Formula; Symmetry; Method; Result; observed
TlSbTe₂; P6₃/mmc, hexagonal; r2SCAN; cell volume per atom 34.8 A^3/atom; TlSbTe2 (R-3m): volume = 32.93 Å³/atom (diffraction)
BeSiAs2; P-4m2; HSE06, on the structure from r²SCAN; high-frequency dielectric constant (HSE06) 9.48; -
Tl₂HgGeTe₄; I4̄2m, tetragonal; r²SCAN+rVV10; "lowest optical phonon frequency 22 cm^-1; frequency of the highest optical mode at the Γ point (LO–TO splitting included) 223 cm^-1"; -
MgNiPdSn; F-43m; r2SCAN; ΔHf -0.42 eV atom⁻¹; -